Computed values

compound & space group & system & functional & computed smallest direct gap [eV] & lab value \\
\hline
trigonal AlBN$_2$ & P3m1, no. 156 & under biaxial strain of +2% in the (0001) plane, other dimensions fixed & HSE06@PBE & 6.134 & - \\
tetragonal Li$_2$CdSiSe$_4$ & I-4, no. 82 & +2.4% biaxial strain parallel to (001) & HSE06@PBE & 3.324 & - \\
cubic HfO$_2$ & - & P = 3 GPa & GW (G0W0@PBE) & 5.119 & HfO2 (monoclinic, P21/c) at ambient pressure: smallest direct gap = 5.61 eV (powder, 300 K, diffuse reflectance) \\
tetragonal ZrSnSe$_4$ & I-4, no. 82 & +1.5% biaxial strain parallel to (110) & HSE06@PBE & 1.838 & - \\
H2 K1 Li1 S2 & P$\bar{4}$m2, #115 & at 12 GPa & PBEsol & 2.132 & - \\
PbSiCTe & R3m & at 3 GPa & HSE06+SOC & 0.684 & - \\
tetragonal Na$_4$BaN$_2$ & I4$_1$/amd, no. 141 & P = 6 GPa & HSE06 & 0.252 & - \\
LaLuO3 & P3m1 & +1.6% uniaxial strain along [0001] & PBE & 4.421 & unstrained LaLuO3 (perovskite, Pnma): optical gap = 5.6 eV \\
trigonal Rb$_2$PtF$_6$ & P-3m1, no. 164 & constrained to the K$_2$PtF$_6$ lattice & HSE06 & 4.794 & - \\
rhombohedral AgCu$_3$O$_2$ & R-3m, no. 166 & - & B3LYP & 2.327 & - \\
tetragonal CsRbFCl & P4mm, no. 99 & uniaxial [110] strain of +1.5% & GW (G0W0@PBE) & 7.632 & - \\
orthorhombic Na$_4$AgCl$_5$ & Immm, no. 71 & - & HSE06@PBE & 4.561 & - \\